Comparing methods with experiment: highest zone-center phonon (calculated without LO-TO splitting)

CeNbO4 (C2/c): calculated: r²SCAN+U 798 cm⁻¹ | experiment: 801.3 cm⁻¹ (polycrystal, Raman)
double perovskite Ba2CaTeO6: calculated: DFT-PBE 703.3 cm⁻¹; r²SCANh 763 cm⁻¹; DFT-HSE06 764 cm⁻¹; DFT-r2SCAN 745 cm⁻¹; DFT-PBEsol 734.6 cm⁻¹ | experiment: 748 cm⁻¹ (powder, Raman)
MgGeO3 (Pbca): calculated: DFT-PBEsol 890.5 cm⁻¹; DFT-HSE06 928 cm⁻¹; CAM-B3LYP 939 cm⁻¹; PET-OMAD-S (machine-learned potential) 888.6 cm⁻¹; DFT-r2SCAN 920 cm⁻¹; rigid-ion Morse (force field) 1030 cm⁻¹ | experiment: 903 cm⁻¹ (powder, micro-Raman spectroscopy)
MgSO4·H2O (C2/c): calculated: SevenNet-l3i5 (machine-learned potential) 3158 cm⁻¹; DFT-PBEsol 3076 cm⁻¹; DFT-r2SCAN 3327 cm⁻¹ | experiment: 3367 cm⁻¹ (powder, 295 K, FTIR transmission in KBr); 3388 cm⁻¹ (powder, 295 K, Raman)
K2PtC2 (P-3m1): calculated: WC 1799 cm⁻¹; PET-OMat-S (machine-learned potential) 1826 cm⁻¹; DFT-PBEsol 1795 cm⁻¹; DFT-r2SCAN 1831 cm⁻¹; optB88-vdW 1803 cm⁻¹; DFT (LDA) 1817 cm⁻¹; PET-OMAD-S (machine-learned potential) 1790 cm⁻¹; DFT-PBE 1782 cm⁻¹ | experiment: 1840 cm⁻¹ (powder, Raman)
spinel Zn2SnO4 (Fd-3m): calculated: PBEsol+U+SOC 683.8 cm⁻¹; DFT-PBEsol 670.5 cm⁻¹; AM05 671 cm⁻¹; MACE-MPA-0 (machine-learned potential) 625.4 cm⁻¹; DFT-r2SCAN 701.6 cm⁻¹ | experiment: 667 cm⁻¹ (inverse spinel, ceramic, 300 K, Raman spectroscopy)
Rb2SiH6 (Fm-3m): calculated: DFT-r2SCAN 1807 cm⁻¹; PET-OMAD-S (machine-learned potential) 1734 cm⁻¹; DFT-PBEsol 1745 cm⁻¹; BLYP 1751 cm⁻¹; PET-MAD-S 1.6 (machine-learned potential) 1836 cm⁻¹; DFT (LDA) 1744 cm⁻¹; AM05 1740 cm⁻¹ | experiment: 1742 cm⁻¹ (powder, Raman)
SrFe2As2 (I4/mmm): calculated: BEEF-vdW 260 cm⁻¹; PET-OMat, harmonic, on a structure that the potential relaxed and DFT didn't 298 cm⁻¹; PBE+U 242 cm⁻¹; DFT (LDA) 338 cm⁻¹; rev-vdW-DF2 292 cm⁻¹; DFT-r2SCAN 256 cm⁻¹; DFT-PBEsol 328 cm⁻¹; r²SCAN+D3 264 cm⁻¹ | experiment: 264 cm⁻¹ (tetragonal ThCr2Si2 type, 300 K, polarized Raman scattering)
beta-PbO2 (P42/mnm): calculated: PET-MAD-S 1.6+D3(BJ) (machine-learned potential) 649.5 cm⁻¹; SOGGA 620.5 cm⁻¹; DFT-PBEsol 614.8 cm⁻¹; vdW-DF3-opt2 603.3 cm⁻¹; DFT-r2SCAN 638 cm⁻¹; DFT (LDA) 640.5 cm⁻¹; DFT-PBE 578.6 cm⁻¹; SevenNet-l3i5 (machine-learned potential) 559.9 cm⁻¹ | experiment: 653 cm⁻¹ (Raman)
sulvanite-type Cu3NbS4 (P-43m): calculated: DFT-PBE 420.2 cm⁻¹ | experiment: 440 cm⁻¹ (infrared reflectivity)
Nb2O5 (C2/m): calculated: DFT-r2SCAN 968 cm⁻¹; DFT-PBEsol 949.8 cm⁻¹; r²SCAN+D3(BJ) 974.7 cm⁻¹ | experiment: 995 cm⁻¹ (N, 298 K)
ZrO2 (P42/nmc): calculated: PW91 623 cm⁻¹; PBE0 661 cm⁻¹; DFT (LDA) 661.6 cm⁻¹; MACE-MPA-0 (machine-learned potential) 597.6 cm⁻¹; DFT-PBEsol 641.4 cm⁻¹; DFT-PBE 621 cm⁻¹; DFT-r2SCAN 647 cm⁻¹; RPBE 612.9 cm⁻¹ | experiment: 648 cm⁻¹ (tetragonal, powder, Raman spectroscopy)
Cs3NbO8 (I-42m): calculated: MACE-MPA-0 (machine-learned potential) 817.9 cm⁻¹; SevenNet-l3i5 (machine-learned potential) 928 cm⁻¹; DFT-PBEsol 908.8 cm⁻¹; DFT-PBE 880.1 cm⁻¹; vdW-DF-cx 880.5 cm⁻¹; DFT-r2SCAN 908 cm⁻¹ | experiment: 835 cm⁻¹ (powder, room-temperature Raman)
Ag2WO4 (Fd-3m): calculated: SevenNet-l3i5 (machine-learned potential) 835.8 cm⁻¹; DFT-PBEsol 878.7 cm⁻¹ | experiment: 912 cm⁻¹ (powder, micro-Raman)
tarbuttite (Zn2(PO4)(OH)): calculated: DFT-r2SCAN 3634 cm⁻¹ | experiment: 3446 cm⁻¹ (Raman spectroscopy)
h-TbInO3: calculated: DFT-r2SCAN 643 cm⁻¹ | experiment: 610 cm⁻¹ (at 20 K, by polarised Raman spectroscopy, on a single crystal); 609.8 cm⁻¹ (hexagonal ferroelectric, single crystal, 20 K, polarized Raman scattering)